{"formula": "bcc SF6", "sg": "Im-3m", "case": "at 8 GPa", "xc": "PBEsol+D3(BJ)", "atomic volume [Å^3/atom]": 10.6, "experimental value": "SF6 (C2/m) at ambient pressure: volume = 12.64 Å³/atom (diffraction)"}
{"formula": "MgTaIr2", "sg": "Pmmm", "xc": "HSE03+SOC", "atomic volume [Å^3/atom]": 15.5}
{"formula": "BSiPN4", "sg": "R3", "case": "+3% biaxial strain in the (10-10) plane", "xc": "r2SCAN meta-GGA", "atomic volume [Å^3/atom]": 12.3}
{"formula": "Zr2Se", "sg": "P6_3/mmc", "xc": "PET-OMat-S (machine-learned potential)", "atomic volume [Å^3/atom]": 22.0, "experimental value": "Zr2Se (Pnnm): volume = 19.91 Å³/atom (diffraction)"}
{"formula": "ordered PbS0.5Se0.5", "sg": "R-3m", "xc": "DFT (PBEsol)", "atomic volume [Å^3/atom]": 27.0}
{"formula": "CdO", "sg": "I4/m", "xc": "r2SCAN meta-GGA", "atomic volume [Å^3/atom]": 19.3, "experimental value": "CdO (Fm-3m): volume = 12.94 Å³/atom (diffraction)"}
{"formula": "ordered Cd0.5Zn0.5S0.25Te0.75", "sg": "Pm", "xc": "Stillinger-Weber (force field)", "atomic volume [Å^3/atom]": 28.5}
{"formula": "NbPtSi", "sg": "P4/nmm", "xc": "DFT-LDA", "atomic volume [Å^3/atom]": 15.1, "experimental value": "NbPtSi (Pnma): volume = 15.00 Å³/atom (diffraction)"}
{"formula": "Ba4Au4BiSb3", "sg": "P-43m", "xc": "r2SCAN meta-GGA", "atomic volume [Å^3/atom]": 32.7}
{"formula": "LaCuSnS3", "sg": "P2_1/m", "xc": "r2SCAN meta-GGA", "remark": "doubtful: it relaxed to a cell whose proportions differ from the given one's by over 8%", "atomic volume [Å^3/atom]": 24.8}
{"formula": "Au4SiP", "sg": "R-3m", "xc": "TM", "atomic volume [Å^3/atom]": 17.8}
{"formula": "CdSe", "sg": "P4_2/mnm", "xc": "r2SCAN0", "atomic volume [Å^3/atom]": 30.0, "experimental value": "CdSe (P63mc): volume = 28.05 Å³/atom (diffraction)"}
{"formula": "ScCo2NiC", "sg": "P4/mmm", "xc": "r2SCAN meta-GGA", "atomic volume [Å^3/atom]": 11.0}
{"formula": "Ti2VMoN2", "sg": "Imm2", "xc": "r2SCAN+D3(BJ)+SOC", "atomic volume [Å^3/atom]": 11.7}
{"formula": "Cu5Sn2", "sg": "P4/mmm", "xc": "MACE-MPA-0 (machine-learned potential)", "atomic volume [Å^3/atom]": 16.0}
{"formula": "Au8MnCu3", "sg": "C2/m", "xc": "HSE06 hybrid DFT", "atomic volume [Å^3/atom]": 16.1}
{"formula": "RuB", "sg": "P-6m2", "xc": "PET-OMAD-S (machine-learned potential)", "atomic volume [Å^3/atom]": 9.9}
{"formula": "LiZrRuP", "sg": "F-43m", "xc": "HSE06 hybrid DFT", "atomic volume [Å^3/atom]": 13.8}
{"formula": "Cu2GaAlS4", "sg": "I-42m", "xc": "HSE12s", "atomic volume [Å^3/atom]": 18.8}
{"formula": "LaYV2O8", "sg": "I-4", "xc": "DFT (PBEsol)", "atomic volume [Å^3/atom]": 12.4}
{"formula": "NaAgIn2S2Te2", "sg": "C2", "xc": "HSE06 hybrid DFT", "atomic volume [Å^3/atom]": 30.1}
{"formula": "HgSnZn2Te4", "sg": "I-4", "xc": "r2SCAN meta-GGA", "atomic volume [Å^3/atom]": 34.1}
{"formula": "ordered In0.2Al0.8As0.4Sb0.6", "sg": "Cm", "xc": "HSE06 hybrid DFT", "atomic volume [Å^3/atom]": 27.5}
{"formula": "Hg2CdSeTe2", "sg": "Imm2", "case": "at 3 GPa", "xc": "r2SCAN meta-GGA", "atomic volume [Å^3/atom]": 31.3}
{"formula": "SmSb2O4Br", "sg": "P4/mmm", "xc": "MACE-MPA-0 (machine-learned potential)", "atomic volume [Å^3/atom]": 16.8}
{"formula": "LaCoPoO6", "sg": "P312", "xc": "PET-MAD-S 1.6 (machine-learned potential)", "atomic volume [Å^3/atom]": 13.6}
{"formula": "RbCaCl3", "sg": "Pm-3m", "xc": "DFT (PBEsol)", "atomic volume [Å^3/atom]": 30.1}
{"formula": "ordered Nb0.5Ta0.5Al3", "sg": "P4/mmm", "xc": "r2SCAN meta-GGA", "atomic volume [Å^3/atom]": 15.7}
{"formula": "Hf5GaN4", "sg": "I4/m", "case": "at 6 GPa", "xc": "OFR2", "atomic volume [Å^3/atom]": 12.5}
{"formula": "ordered MoSe1.5Te0.5", "sg": "P-6m2", "xc": "HSE06+D3(BJ)", "atomic volume [Å^3/atom]": 19.8}
{"formula": "CsTlCu2Cl4", "sg": "I222", "xc": "PET-OMAD-S (machine-learned potential)", "atomic volume [Å^3/atom]": 29.5}
{"formula": "Li3NbO4", "sg": "I4/mmm", "case": "-1.5% biaxial strain in the (110) plane", "xc": "HSE06 hybrid DFT", "atomic volume [Å^3/atom]": 8.7, "experimental value": "unstrained Li3NbO4 (C2/m): volume = 9.39 Å³/atom (20 K, diffraction)"}